Computed values

crystal & space group & system & method & remark & result & lab value \\
\hline
3R-molybdenum disulfide & - & - & LDA & - & mean atomic volume 16.9 Å³/atom & volume 17.61 Å³/atom (diffraction) \\
HgZnSTe & R3m & (11-20) surface plane, thickness t = 8.6 Å & PBE+D3 & - & IP 5.38 eV & - \\
disilicon dinitride oxide (Si$_{2}$N$_{2}$O) & - & (110)-cut slab, ~9 Å thick, outermost N replaced by Sb & PBEsol & - & avg. NN distance r$_{NN}$ 1.752 Å; z$_{max}$ − z$_{min}$ of the atomic positions 9.992 Å; substituent–host nearest-neighbor distance in the film 2.547 Å & - \\
rock-salt LuS & Fm-3m & - & PBE & - & unit-cell edge length a 5.379 Å & a = 5.355 Å (NaCl type, 298 K) \\
CdCoIrSi & P4mm & - & PBEsol & - & total magnetic moment per atom 0.05 μB/atom & - \\
Cu$_{2}$Th & - & (10-11)-cut slab, ~10 Å thick, outermost Cu replaced by Zn & PBEsol & - & avg. NN distance r$_{NN}$ 2.641 Å; z$_{max}$ − z$_{min}$ of the atomic positions 7.738 Å; substituent–host nearest-neighbor distance in the film 2.482 Å & - \\
Ga$_{2}$TeSe & P-6m2 & - & PBEsol+D3(BJ) & doubtful: the gap is so narrow that the bands may be crossed or inverted & calculated VBM–CBM gap 0.12 eV & GaTe0.5Se0.5 (alloy, monoclinic, C2/m): band gap 1.8 eV (nanostructure, photoluminescence) \\
wurtzite zinc sulfide & - & (11-20) surface plane, thickness t = 5.7 Å & HSE06 & - & calculated VBM–CBM gap 4.03 eV & bulk ZnS (2H, P63mc): band gap 3.91 eV (2 K, gap at Gamma) \\
Hf$_{4}$Sr$_{2}$PbBaO$_{12}$ & I4/mmm & - & MACE-MPA-0 (machine-learned potential) & doubtful: the cell and its end members may not have kept one structure & mixing energy relative to BaSrHf$_{2}$O$_{6}$ and PbSrHf$_{2}$O$_{6}$ in the P4/mmm structure -2.656 meV/atom & - \\
PtSeTe & - & neutral tellurium vacancy (site 1 of 3) in a sheet, simulation box of 36 atoms & LDA & - & average DOS within approximately ±0.4 eV of the Fermi level 0.306 states/eV per atom & - \\
sodium yttrium sulfide (NaYS$_{2}$) & R-3m & (11-20) surface plane, thickness t = 6.0 Å & PBE & - & avg. NN distance r$_{NN}$ 2.690 Å; slab thickness between the outermost nuclei 4.026 Å; min. internuclear distance 2.602 Å & - \\
rutile molybdenum dioxide & P4$_{2}$/mnm & (001) surface plane, thickness t = 6.7 Å & PBEsol & - & average DOS within approximately ±0.2 eV of the Fermi level 0.233 states/eV per atom & - \\
AlY$_{2}$Si$_{2}$ & Immm & (100) surface plane, thickness t = 8.2 Å & PBE & - & avg. NN distance r$_{NN}$ 2.677 Å; slab thickness between the outermost nuclei 6.307 Å; min. internuclear distance 2.434 Å & - \\
ZrHf$_{2}$Se$_{3}$Te$_{3}$ & - & substitutional arsenic on the tellurium site (site 1 of 3) in a sheet, As doping level: 16.7% & r2SCAN & - & WF 5.47 eV & - \\
Bi2Sb2Te5Se & Cm & (010) surface, 4.3 Å film & PBE & - & calculated VBM–CBM gap 1.52 eV & - \\
MoSSe & P-3m1 & isolated sheet, 2-layer stack & rVV10 & - & IP 5.93 eV & - \\
hafnium titanate (HfTiO$_{4}$) & I4$_{1}$/a & - & PBE & doubtful: it includes the strain energy of another functional's geometry & E$_{form}$ -3.23 eV atom⁻¹ & HfTiO4 (orthorhombic alpha-PbO2 type, disordered, Pbcn): formation enthalpy -2034 kJ/mol (powder, 298 K, oxide-melt solution calorimetry with tabulated oxide enthalpies) \\
nickel monosilicide (NiSi) & Pmmn & (001) surface plane, thickness t = 9.4 Å & PBE & doubtful: it includes the strain energy of another functional's geometry & surface energy per unit area 1.85 J/m^2 & - \\
zinc tin nitride (ZnSnN$_{2}$) & R3m & (11-20) surface plane, thickness t = 6.8 Å & PBE & - & IP 5.22 eV & - \\
PtHfS$_{2}$Se$_{2}$ & Pm & isolated sheet, 1L nanosheet & LDA & - & calculated VBM–CBM gap 0.50 eV & - \\
Ge$_{2}$PBr & - & isolated sheet & PBEsol & - & IP 5.51 eV & - \\
beta-copper(I) chloride & - & (10-10) surface plane, thickness t = 16.6 Å & MACE-MPA-0 (machine-learned potential) & - & surface energy per unit area -0.10 J/m^2 & - \\
berndtite (tin disulfide) & P-3m1 & isolated sheet, 1L nanosheet & r2SCAN & - & CBM depth below vacuum 5.14 eV & SnS2 (P-3m1): electron affinity 4.16 eV (single crystal, 300 K, slight surface contamination, possible band bending, XPS and IPES) \\
Ga$_{3}$AlP$_{4}$ & P-43m & neutral phosphorus vacancy, supercell size: 32 atoms, reference: pure elements & PET-OMat-S+D3(BJ) (machine-learned potential) & - & energy of formation 3.41 eV & - \\
ZnCd$_{2}$Te$_{3}$ & I-4m2 & substitutional gallium on the zinc site, 1 of 5 replaced & PBEsol & - & unit-cell edge length a 4.511 Å; c lattice constant 19.17 Å; mean distance between the dopant and its 4 nearest neighbours 2.781 Å; ΔV$_{atom}$/V$_{atom}$ 1.350 % & - \\
2H-molybdenum ditelluride & - & neutral molybdenum antisite on the tellurium site, simulation box of 24 atoms & rev-vdW-DF2 & - & average outward displacement of the defect's nearest neighbors -0.155 Å; largest displacement magnitude among host-lattice atoms 0.157 Å & - \\
wurtzite gallium antimonide & - & (11-20) surface plane, thickness t = 8.8 Å & PBE & - & avg. NN distance r$_{NN}$ 2.663 Å; slab thickness between the outermost nuclei 7.056 Å; min. internuclear distance 2.645 Å & - \\
yttrium oxyselenide (Y$_{2}$O$_{2}$Se) & I4/mmm & - & PBEsol & doubtful & electron effective mass 4.16 m_e & - \\
ZB indium phosphide & - & (110) surface plane, thickness t = 8.3 Å & PBEsol & - & CBM depth below vacuum 3.98 eV & electron affinity 4.38 eV (single crystal, (110) face, photoelectric threshold minus gap) \\
NbNaO$_{2}$ & P6$_{3}$/mmc & (11-20) surface plane, thickness t = 7.4 Å & revPBE & - & CBM depth below vacuum 1.79 eV & - \\
HZO (HfZrO$_{4}$) & P2$_{1}$ & - & PBE & doubtful: it includes the strain energy of another functional's geometry & E$_{form}$ -3.45 eV atom⁻¹ & - \\
Pt$_{3}$Pa & P6$_{3}$/mmc & (0001) surface plane, thickness t = 5.0 Å & PBEsol & - & WF 4.72 eV & - \\